PW91 gives Ti2CrN3 (space group C2/m) (remark: doubtful: it includes the strain energy of another functional's geometry) a formation energy per atom of -1.32 eV/atom. PBE predicts that PbSiCSn (space group R3m) (remark: doubtful: it includes the strain energy of another functional's geometry) has a formation energy per atom of 0.50 eV/atom. PBE0@PBE gives Mo4SSe7 (space group Cm) (at 1 GPa) a theoretical smallest valence-to-conduction band gap at the same k-point of 2.240 eV. MACE-MPA-0+D3(BJ) (machine-learned potential) gives Zn5C2Te (space group P-62m) (-3% biaxial strain in the (0001) plane) a volume of 15.9 Å^3/atom. PBE predicts that 3R-CuInO2 (+2% biaxial strain in the (0001) plane) has a strain-induced change in total energy of 4.755 meV per atom. LDA gives InSbSe2Te (space group R3m) a K_0 of 45 GPa. r2SCAN+rVV10 predicts that L11 CoPt (space group R-3m) (no spin) has a D(E) averaged from about 0.4 eV below to about 0.4 eV above E_F of 1.954 states/eV per atom and an E − E(FM start) of 732.8 meV per Co atom. PET-MAD-S 1.6+D3(BJ) (machine-learned potential) gives AsSbSeTe2 (space group R3m) a formation energy per atom of -0.13 eV/atom. MACE-MPA-0 (machine-learned potential) gives LiAu7O4 (space group C2/m) a polycrystalline shear modulus in the Voigt-Reuss-Hill approximation of 7.34 GPa and an E_VRH of 21.27 GPa. PET-OMat-S (machine-learned potential) gives EuMnO2 (space group R-3m) (remark: not the ground state) a volume of 13.9 Å^3/atom. HSE06 predicts that a freestanding sheet of SnGeSb4Te8 has a theoretical smallest valence-to-conduction band gap at the same k-point of 0.548 eV. In experiments on unstrained RbMnSb (P4/nmm), the ordered moment is 4.22 μB (for Mn, at 9.9 K, by neutron diffraction). PBEsol predicts that RbMnSb (space group P4/nmm) (on the lattice of CsMnSb) has a polycrystalline shear modulus in the Voigt-Reuss-Hill approximation of 9.55 GPa, an E_VRH of 20.81 GPa, a maximum atom-resolved spin moment of 3.826 μ_B and a Poisson's ratio (Hill) of 0.090. r2SCAN predicts that Cs2Bi2Cr2O7 (space group C2/m) has a maximum atom-resolved spin moment of 2.660 μ_B. Measurements on YAl2 (Fd-3m) find a Debye temperature of 289 K (MgCu2 type, from Bloch-Grüneisen fit to resistivity, Bloch-Grüneisen resistivity fit). r2SCAN predicts that YAl2 (space group Fd-3m) has a Poisson's ratio (Hill) of 0.191, a longitudinal acoustic velocity (polycrystalline average) of 6.661 km s⁻¹, a polycrystalline transverse sound velocity of 4.115 km s⁻¹ and a Debye temperature derived from elastic moduli of 496.3 K. HSE06 predicts that YSc4InN6 (space group Cm) has a theoretical smallest valence-to-conduction band gap at the same k-point of 1.935 eV. PBE gives BaSrTi2O6 (space group Pm) (-1.2% biaxial strain in the (001) plane) a maximum distance from Ba to its first-shell neighbors of 3.062 Å and a lattice strain perpendicular to the (001) planes of 2.102 %. SevenNet-0 (machine-learned potential) gives LaPtSi (space group I41md) a formation energy per atom of -1.18 eV/atom. HSE06 gives TiSiC2 (space group P63mc) (+1.6% uniaxial strain along [0001]) a theoretical smallest valence-to-conduction band gap at the same k-point of 1.840 eV. PBEsol predicts that Cd2SSe (space group P3m1) (+1% uniaxial strain along [11-20]) has a m_e* of 0.08 m_e. SevenNet-0 (machine-learned potential) gives La2YAl3O9 (space group Cmmm) (remark: without LO-TO splitting) a highest-frequency Γ mode without LO–TO splitting of 760 cm-1. WC gives TaPbS2 (space group P63/mmc) (remark: doubtful: it includes the strain energy of another functional's geometry) a formation energy per atom of -0.95 eV/atom. PBE gives AlTaO4 (space group Cmc21) a theoretical smallest valence-to-conduction band gap at the same k-point of 3.265 eV. PBE+D3(BJ) gives In3GaSe4 (space group P3m1) (+2% uniaxial strain along [1-100]) a strain-induced change in total energy of 2.060 meV per atom and a longitudinal stress in uniaxial tension (+) or compression (−) of 1.177 GPa. HSE06@PBE predicts that HfZr3S8 (space group I-42m) has a theoretical VBM–CBM gap of 2.05 eV. LDA gives Cr2Tl (space group I4/mmm) (+1.5% uniaxial strain along [001]) a lowest ω_opt(Γ) (< 0 if imaginary) of 117.5 cm-1. PBEsol predicts that CSi7 (space group R3m) has a ρ of 2.472 g/cm³, an average nearest-neighbor distance of 2.179 Å, a length of lattice vector a of 3.654 Å, a lattice constant c of 36.37 Å and a mean C-site bond distance (CN = 4) of 2.110 Å. In experiments on LaTe (Fm-3m), the density is 6.68 g/cm³ (cubic, theoretical density) and a = 6.429 Å (NaCl type). PBEsol gives rock-salt LaTe a ρ of 6.797 g/cm³, an average nearest-neighbor distance of 3.193 Å, a length of lattice vector a of 6.386 Å and a mean La-site bond distance (CN = 6) of 3.193 Å. PBEsol predicts that BaSrHf2Au4Bi4 (space group R3m) (on the lattice of BaSrHf2Pt4Bi4) has an average nearest-neighbor distance of 2.848 Å and a mean distance between the Au site and its first-shell neighbors of 2.852 Å. rVV10 gives CuH4CoO4 (space group P-1) (+1.6% uniaxial strain along [100]) a maximum atom-resolved spin moment of 2.540 μ_B, a strain-induced change in total energy of 0.411 meV per atom and a longitudinal stress in uniaxial tension (+) or compression (−) of 1.058 GPa. PBE gives Fe3CoNi2 (space group C2/m) a formation energy per atom of -0.03 eV/atom. r2SCAN predicts that PtCu2Al3 (space group Fmm2) has a formation energy per atom of -0.34 eV/atom. PBE0 gives Ti2Pt2GeSi (space group R3m) (-1% biaxial strain in the (11-20) plane) a theoretical VBM–CBM gap of 2.32 eV.